First-principles data

[r2SCAN] SnCsCl₃ in Pnma: effective mass of electrons = 0.86 m_0
[HSE06] Ag2Al2Se3S in C2: formation energy per atom = -0.80 eV/atom
[PET-OMAD-S+D3(BJ) (machine-learned potential)] NiAs-type MgSe in P6₃/mmc, (0001)-plane biaxial strain: -1.5%: average volume per atom = 19.0 Å³ per atom
[r2SCAN] PtTi₂N in R3̄m, lattice fixed to that of Ti₂RhN: mean nearest-neighbour distance = 2.221 Å, mean Pt-site bond distance (CN = 12) = 2.833 Å
[SCAN+rVV10] AuCsF₆ in R3̄m, (0001) in-plane biaxial strain of +1%, no out-of-plane cell relaxation: strain energy per atom = -0.112 meV atom⁻¹, average in-plane normal stress (+ tensile, − compressive) = 0.549 GPa
[rVV10] ZrHf₂SSe₅ in Cm: lowest q = 0 optical phonon frequency ν_opt (minus sign if imaginary) = 51.46 cm⁻¹
[PBEsol] ordered CaS₀.₂₅Se₀.₇₅ in Cmmm, (001)-plane biaxial strain: -1.2%: lowest q = 0 optical phonon frequency ν_opt (minus sign if imaginary) = 86.13 cm⁻¹, ε_∞ (isotropic average) = 5.742, long-wavelength index of refraction (isotropic average) = 2.396
[LDA] Hg₄SSe₂Te in Pmm2: formation energy per atom = -0.19 eV/atom
[PBEsol] SnLi₂GeS₄ in Cm: effective mass of electrons = 0.39 m_0
[LDA] HfSc₂SrO₆ in P3̄m1: formation energy per atom = -3.66 eV/atom
[HSE06] ZnIrMo₂ in P4/mmm: lowest q = 0 optical phonon frequency ν_opt (minus sign if imaginary) = 38.29 cm⁻¹
[mBEEF] Cs2Sn2Cl5I in Amm2, -1% biaxial strain in the (001) plane: average volume per atom = 37.7 Å³ per atom
[LDA] SrAl2S4 in I422: computed direct band gap = 3.660 eV
[B3LYP] ZnB₂GeO₆ in R3̄: B_0 = 169 GPa
[rVV10] CClF3 in Cmc21, at 6 GPa (remark: without LO-TO splitting): highest-frequency Γ mode without LO–TO splitting = 1086 cm⁻¹
[MACE-MPA-0 (machine-learned potential)] MnCu₂I₄ in I4̄2m: average volume per atom = 33.6 Å³ per atom
[HSE12s] Ga₂CoNb in P4/mmm, uniaxially strained by -2% along [100]: net spin moment = 0.43 Bohr magnetons per atom
[PET-MAD-S 1.6 (machine-learned potential)] PdNbGe in P6₃mc: arithmetic mean of the Voigt and Reuss shear moduli = 50.96 GPa, VRH Young's modulus = 137.9 GPa, C11 = 238.5 GPa, C12 = 156.6 GPa, C13 = 118.0 GPa, C33 = 178.6 GPa
[PBEsol0] Rb2CdZnSb2 in P-6m2: average volume per atom = 34.6 Å³ per atom
[r²SCAN+SOC] SnAgSr in P6₃/mmc (remark: doubtful: it relaxed to a cell whose proportions differ from the given one's by over 8%): formation energy per atom = -0.51 eV/atom
[r2SCAN] RhPt₃ in Pm3̄m: formation energy per atom = -0.01 eV/atom
[PET-MAD-S 1.6 (machine-learned potential)] SnCd₂S₂Te in P3m1: C44 = 19.95 GPa, VRH Poisson's ratio = 0.346, isotropic aggregate V_P = 3.627 km s⁻¹, shear sound speed (polycrystalline) = 1.760 km s⁻¹, Debye characteristic temperature from elastic data = 203.9 K
[optPBE-vdW] BaAuIn3 in I4mm, -1% biaxial strain in the (110) plane: average volume per atom = 28.8 Å³ per atom
[HSE06+D3(BJ)] PtZrS₃Te in P3m1, (0001)-plane biaxial strain: +1%: computed direct band gap = 0.785 eV, strain energy per atom = 2.178 meV atom⁻¹, average in-plane normal stress (+ tensile, − compressive) = 1.651 GPa
[BEEF-vdW] Sc2Hf3N4 in P-3m1: formation energy per atom = -1.66 eV/atom
[r²SCAN+D3(BJ)] GaSe in R-3m, on the lattice of GaS: mean nearest-neighbour distance = 2.393 Å, mean Se-site bond distance (CN = 3) = 2.399 Å
[PBEsol] ZrWSi in Pnma: computed E_gap = 0.00 eV
[LDA (VWN)] GaZn₂CuS₄ in I4̄2m: computed E_gap = 1.16 eV
[GAM] ZrVC in P21/m: average volume per atom = 14.0 Å³ per atom
[PBEsol+DMFT] GaNb₂P in R3̄m, lattice fixed to that of Zr₂GaP: maximum long-time d-shell magnetic moment in the paramagnetic phase = 0.118 μ_B, maximum equal-time d-shell moment = 1.749 μ_B, quasiparticle mass enhancement factor m*/m_b = 1.105
[r2SCAN] MgTe in P4₂/mnm: average volume per atom = 35.1 Å³ per atom [measured: MgTe (P63mc): volume 33.00 Å³/atom (diffraction)]
[AM05] Li₂GeMoN₄ in I4̄, (001)-plane biaxial strain: +2%: computed E_gap = 1.50 eV